Computed values

With r2SCAN, we obtain for rhombohedral Al2B5N7 in R3m an a-axis length of 2.721 angstrom and a unit-cell parameter c of 46.86 angstrom. Calculations on orthorhombic Mo5Ta7 in Cmmm with r2SCAN yield an a-axis length of 6.490 angstrom, a lattice parameter b of 19.45 angstrom and a unit-cell parameter c of 3.213 angstrom. Calculations on a sheet of MoWS4 with HSE06 yield an a-axis length of 5.462 angstrom, a lattice parameter b of 6.306 angstrom and an out-of-plane distance between the outermost atoms of 3.101 angstrom. Calculations on Sb(Ge) in tetragonal In4La3Ge in I4/mcm (site fraction 1/4) with r2SCAN yield an a-axis length of 8.700 angstrom, a unit-cell parameter c of 12.24 angstrom, a mean dopant-site bond length (CN = 6) of 3.251 angstrom and a ΔV_atom/V_atom of 0.996 %. Calculations on Ti2Ni3Si4 in P-3m1 with r2SCAN yield an a-axis length of 3.808 angstrom, a unit-cell parameter c of 10.06 angstrom, a ρ_calc of 5.047 g cm⁻³, an average nearest-neighbour interatomic distance of 2.318 angstrom and a smallest interatomic separation of 2.275 angstrom. Calculations on orthorhombic UNa2O4 in Pbam with HSE06 yield an a-axis length of 5.710 angstrom, a lattice parameter b of 9.803 angstrom, a unit-cell parameter c of 3.493 angstrom, a ρ_calc of 5.912 g cm⁻³, an average nearest-neighbour interatomic distance of 2.103 angstrom and a smallest interatomic separation of 1.888 angstrom. Experiment gives it a = 9.762, b = 5.729, c = 3.496 Å (295 K, on the paper's own axes). Experiment gives UNa2O4 (phase not stated) a density of 5.51 g/cm³. With r2SCAN, we obtain for Al(Pt) (4-fold site) in tetragonal Ga4AuPt3Ba2 in P-4m2 (site fraction 1/12) an a-axis length of 4.530 angstrom, a unit-cell parameter c of 10.51 angstrom, a mean dopant-site bond length (CN = 4) of 2.721 angstrom and a ΔV_atom/V_atom of 0.538 %. With r2SCAN, we obtain for hexagonal SnTi4C2P in P-6m2 an a-axis length of 3.178 angstrom and a unit-cell parameter c of 12.58 angstrom. Calculations on In(Zn) (next to 4 Te) in monoclinic Zn2Cd2STe3 in Pm (site fraction 1/8) with r2SCAN yield an a-axis length of 7.118 angstrom, a lattice parameter b of 4.401 angstrom, a unit-cell parameter c of 7.648 angstrom, a mean dopant-site bond length (CN = 4) of 2.893 angstrom and a ΔV_atom/V_atom of 2.336 %. Calculations on Cd substituting for Al (site 2 of 2) in InAl2N3 in R3 (1 in 8) with r2SCAN yield an a-axis length of 5.641 angstrom, a unit-cell parameter c of 16.26 angstrom, a mean dopant-site bond length (CN = 4) of 2.190 angstrom and a ΔV_atom/V_atom of 3.607 %. Calculations on CaPd2Sb in Pnma with r2SCAN yield an a-axis length of 7.652 angstrom, a lattice parameter b of 7.195 angstrom, a unit-cell parameter c of 6.120 angstrom, a ρ_calc of 7.386 g cm⁻³, an average nearest-neighbour interatomic distance of 2.749 angstrom and a smallest interatomic separation of 2.632 angstrom. With HSE06, we obtain for Fe substituting for Ta in M'-YTaO4 in P2/c (1 in 4) an a-axis length of 5.066 angstrom, a lattice parameter b of 5.462 angstrom, a unit-cell parameter c of 5.259 angstrom, a mean dopant-site bond length (CN = 6) of 1.883 angstrom and a ΔV_atom/V_atom of -1.880 %.